NbCoSi in F-43m; PET-OMat-S (machine-learned potential) (remark: without LO-TO splitting); highest phonon wavenumber at q = 0 (without LO–TO splitting) 320 1/cm
MgBeZn2Te4 in R3m, -2.4% biaxial strain in the (10-10) plane; MACE-MPA-0 (machine-learned potential) (remark: without LO-TO splitting); highest phonon wavenumber at q = 0 (without LO–TO splitting) 490 1/cm
CaCuF6 in R-3; PBEsol (remark: without LO-TO splitting); highest phonon wavenumber at q = 0 (without LO–TO splitting) 552 1/cm
Al5P2AsN2 in I-4m2; HISS (remark: without LO-TO splitting); highest phonon wavenumber at q = 0 (without LO–TO splitting) 620 1/cm
trigonal Se in P3121, -1.5% biaxial strain in the (10-10) plane; r2SCAN+D3(BJ) (remark: without LO-TO splitting); highest phonon wavenumber at q = 0 (without LO–TO splitting) 237 1/cm; vs measured: unstrained Se (P3221): highest zone-centre phonon 237 cm⁻¹ (Raman-active A1 mode)
ordered Na0.5Li0.5BeP in P-3m1, in the unit cell of NaLiBe2As2; r2SCAN (remark: without LO-TO splitting); highest phonon wavenumber at q = 0 (without LO–TO splitting) 573 1/cm
Mg2NiCu in Fm-3m; PET-OMat-S (machine-learned potential) (remark: without LO-TO splitting); highest phonon wavenumber at q = 0 (without LO–TO splitting) 296 1/cm
Ba2CuZnSn2 in P-6m2; PBEsol (remark: without LO-TO splitting); highest phonon wavenumber at q = 0 (without LO–TO splitting) 183 1/cm
LaZr2Ir2 in I4/mmm, under 2 GPa; PET-MAD-S 1.6 (machine-learned potential) (remark: without LO-TO splitting); highest phonon wavenumber at q = 0 (without LO–TO splitting) 227 1/cm
LaZrAu2Ge2 in P-3m1; SevenNet-0 (machine-learned potential) (remark: without LO-TO splitting); highest phonon wavenumber at q = 0 (without LO–TO splitting) 179 1/cm
InAl2N3 in Cc; r2SCAN (remark: without LO-TO splitting); highest phonon wavenumber at q = 0 (without LO–TO splitting) 737 1/cm
LaCu4Pd in F-43m; HSE06 (remark: without LO-TO splitting); highest phonon wavenumber at q = 0 (without LO–TO splitting) 246 1/cm
ordered CdSe0.25Te0.75 in Amm2; PBEsol (remark: without LO-TO splitting); highest phonon wavenumber at q = 0 (without LO–TO splitting) 166 1/cm
Ta5Mn in P4/mmm; r2SCAN (remark: without LO-TO splitting); highest phonon wavenumber at q = 0 (without LO–TO splitting) 252 1/cm
ordered Mg0.5Zn0.5PbBr4 in C2/m, uniaxial [010] strain of -3%; PET-MAD-S 1.6+D3(BJ) (machine-learned potential) (remark: without LO-TO splitting); highest phonon wavenumber at q = 0 (without LO–TO splitting) 241 1/cm
GeSn2 in P3m1, uniaxial [0001] strain of +4.5%; GFN1-xTB (tight binding) (remark: without LO-TO splitting); highest phonon wavenumber at q = 0 (without LO–TO splitting) 220 1/cm
Co2MnIn in Fm-3m; PET-OMat-S (machine-learned potential) (remark: without LO-TO splitting); highest phonon wavenumber at q = 0 (without LO–TO splitting) 238 1/cm
ZrNiAuAl in P-3m1; PET-OMat-S (machine-learned potential) (remark: without LO-TO splitting); highest phonon wavenumber at q = 0 (without LO–TO splitting) 302 1/cm
Pb2FeNbO6 in P4/mmm; HSE06 (remark: without LO-TO splitting); highest phonon wavenumber at q = 0 (without LO–TO splitting) 724 1/cm
InGa2Al3Sb6 in P3m1, (11-20)-plane biaxial strain: -2%; PET-MAD-S 1.6+D3(BJ) (machine-learned potential) (remark: without LO-TO splitting); highest phonon wavenumber at q = 0 (without LO–TO splitting) 338 1/cm
In3Ga5P2As6 in R3m, +2.4% shear strain between [1-100] and [0001]; PBEsol (remark: without LO-TO splitting); highest phonon wavenumber at q = 0 (without LO–TO splitting) 348 1/cm
Sr2K2NiO2S2 in I4/mmm; r2SCAN (remark: without LO-TO splitting); highest phonon wavenumber at q = 0 (without LO–TO splitting) 411 1/cm
NiSn in P63/mmc, -0.75% uniaxial strain along [0001]; HSE06 (remark: without LO-TO splitting); highest phonon wavenumber at q = 0 (without LO–TO splitting) 270 1/cm
NbWSiC3 in P3m1, (10-10)-plane biaxial strain: +1.6%; PET-OMat-S (machine-learned potential) (remark: without LO-TO splitting); highest phonon wavenumber at q = 0 (without LO–TO splitting) 690 1/cm